Calculated properties

BeS2SeZn2 in Imm2 / DFT (r2SCAN) / formation energy -1.0 eV per atom
MgMnGe, (001) film, about 13 Å thick, with Al for the outermost Mg / DFT-PBEsol / work function 4.7 eV
HfMoN2 in P-6m2, neutral Mo vacancy, 36-atom cell, from the pure elements / revPBE (remark: doubtful: it includes the strain energy of another functional's geometry) / formation energy -1.2 eV
CuPd3Sn4 in P-3m1 / r²SCAN+D3(BJ)-ATM / density of states within about 0.2 eV of the Fermi level 0.337 states/eV per atom
TiMo in Cmmm, (100) surface, 14.3 Å film / DFT-PBE / work function 3.7 eV
C54 Si2Ti / PET-MAD-S 1.6 (machine-learned potential) / formation energy -0.5 eV per atom [observed: formation enthalpy -160 kJ/mol (mass spectrometry)]
MgZn5O6 in P31m / DFT-PBE / hole mass (harmonic mean over directions) 0.590 m_e / shear modulus (Hill average) 41.67 GPa / Young's modulus (Hill average) 112.7 GPa / energy of mixing from ZnO and MgO in the P63mc structure -4.083 meV/atom / Poisson's ratio (Hill average) 0.352 / longitudinal speed of sound in a polycrystal 6.038 km/s
FePbRu2 in Fm-3m, (1 1 0) facet, 6.6 Å slab / DFT (r2SCAN) (remark: doubtful) / surface energy 1.6 J/m²